triclinic Ag2VAsO6 (P-1), K at the Ag position (3-fold site), 1 in every 8 substituted | DD-RSH-CAM | calculated largest Eg near the Fermi energy 3.897 eV | calculated electronic gap between occupied and empty levels 3.897 eV
rhombohedral CsRbAuCl (R3m) | rev-vdW-DF2 | calculated largest Eg near the Fermi energy 2.765 eV | calculated electronic gap between occupied and empty levels 2.765 eV
LiNbO3-type ZnSnO3, Ni at the Sn position, 1 in every 8 substituted | HSE06 | calculated largest Eg near the Fermi energy 2.418 eV | calculated electronic gap between occupied and empty levels 2.418 eV; vs lab value: undoped ZnSnO3 (R3c): band gap = 3.4 eV
Sb2SeTe2 (Pnma), As substituting for Se, 1 in 8 | HSE06 (remark: doubtful: it relaxed to a cell whose proportions differ from the given one's by over 8%) | calculated largest Eg near the Fermi energy 0.481 eV | calculated electronic gap between occupied and empty levels 0.481 eV | total magnetic moment per cell 1 Bohr magnetons | maximum local spin moment 0.487 Bohr magnetons; vs lab value: undoped Sb2SeTe2 (alloy, R-3m): band gap = 0.24 eV (300 K, infrared transmission)